InBiTe2 in R3m, (11-20) surface, 6.6 Å film / DFT (r2SCAN) / calculated smallest direct gap: 0.579 eV
TaSiC₂ in P4̄m2, neutral missing Si atom (V_{Si}), cell size N_atoms = 32 / rev-vdW-DF2 / density of states within about 0.4 eV of the Fermi level: 0.327 states/eV per atom
Fr₂AgAuCl₆(100) surface in I4/mmm, 7.2 Å thick layer / PET-MAD-S 1.6 (machine-learned potential) / surface energy: 0.26 J/m2
ordered In₀.₆Al₀.₄Sb(112̄0) surface in R3m, 4.5 Å thick layer / TASK / calculated smallest direct gap: 2.061 eV
Rh₇Co in Fm3̄m, neutral missing Co atom (V_{Co}), cell size N_atoms = 32 / DFT (r2SCAN) (remark: not the ground state) / density of states within about 0.4 eV of the Fermi level: 1.171 states/eV per atom / spin polarisation near the Fermi level: -8.06 % / largest spin moment on one atom: 2.362 μB
Sn₃TeSe₃(100) surface in P2₁/m, 8.8 Å thick layer / hybrid DFT (HSE06) / density of states within about 0.2 eV of the Fermi level: 0.257 states/eV per atom
rutile tin dioxide in P4₂/mnm, substitutional Na on the Sn site (Na_{Sn}), with 25% sodium / DFT-LDA / calculated widest gap near the Fermi level: 1.689 eV / calculated gap between filled and empty levels: 0.000 eV; vs experiment: undoped SnO2 (P42/mnm): band gap = 3.6 eV (300 K, optical)
HfZr₂Pd₄As₄ in P1 / r2SCAN+SOC / density of states within about 0.4 eV of the Fermi level: 0.207 states/eV per atom
AgSbSe₃ in C2/m, neutral missing Sb atom (V_{Sb}), cell size N_atoms = 30 / HSEsol / density of states within about 0.4 eV of the Fermi level: 0.325 states/eV per atom
Sr₂NiGe₂ in C2/m, neutral missing Sr atom (V_{Sr}) (8-fold site), cell size N_atoms = 30 / HISS / density of states within about 0.4 eV of the Fermi level: 0.473 states/eV per atom
KNa₂Ag₃P₂ in R3̄m, neutral native Na interstitial (Naᵢ), cell size N_atoms = 32 / hybrid DFT (HSE06) / calculated widest gap near the Fermi level: 1.077 eV / calculated gap between filled and empty levels: 0.000 eV
Ba2CuF6 in Cmce, neutral Cu vacancy, 36-atom cell / DFT (r2SCAN) (remark: doubtful: the moment doesn't fit the electron count, so bands are partly filled on this k-mesh) / net spin moment of the cell: 3.251 μB / largest spin moment on one atom: 1.075 μB
ordered Ga₀.₇₅Al₀.₂₅Se₀.₆₂₅S₀.₃₇₅ in P3m1, neutral missing Se atom (V_{Se}) (site 4 of 5), 48-atom cell, chemical potentials of the pure elements / PET-OMAD-S+D3(BJ) (machine-learned potential) / formation energy: 2.44 eV
Au₁₄CuIn in Amm2 / DFT (r2SCAN) / lattice constant a: 9.470 Å / lattice constant b: 5.855 Å / lattice constant c: 10.07 Å
MgZrPtAg in F4̄3m, substitutional Hf on the Zr site (Hf_{Zr}), site fraction 1/8 / r2SCAN+SOC / density of states within about 0.4 eV of the Fermi level: 0.587 states/eV per atom
palladium trifluoride in P321 / PBEsol+DMFT / largest lasting moment of a d shell in the paramagnet: 1.206 μB / largest instantaneous moment of a d shell: 1.577 μB / mass enhancement of the quasiparticles: 3.599
InGeTe₃ in P3̄1m, sheet, 4-layer-thick film / HSE06+D3(BJ) / calculated band gap: 1.19 eV
K₃H₂F in Immm / SevenNet-l3i5 (machine-learned potential) (remark: without LO-TO splitting) / highest zone-center phonon frequency: 704 cm-1
1T-tantalum carbosulfide in P3̄m1, sheet, 2-layer-thick film / HSE12 / density of states within about 0.2 eV of the Fermi level: 0.191 states/eV per atom
ordered Bi₂Se₀.₅Te₂.₅(010) surface in C2/m, 4.3 Å thick layer / HSE12 / ionization energy: 5.30 eV
AlB₂As₃(100) surface in I4̄m2, 3.5 Å thick layer / TASK / ionization energy: 4.75 eV
CaCo₄Sn₆(001) surface in I4̄2m, 13.9 Å thick layer / DFT (PBEsol) / work function: 4.55 eV
K2SrThSe4 in P2/m, neutral Se vacancy (next to 3 K, 1 Sr and 2 Th), 32-atom cell / hybrid DFT (HSE06) / mean outward shift of the defect site's first shell of neighbours: -0.026 Å / largest shift of a host atom: 0.096 Å
Zr₈Au(100) surface in I4/mmm, 9.5 Å thick layer / hybrid DFT (HSE06) / density of states within about 0.2 eV of the Fermi level: 0.871 states/eV per atom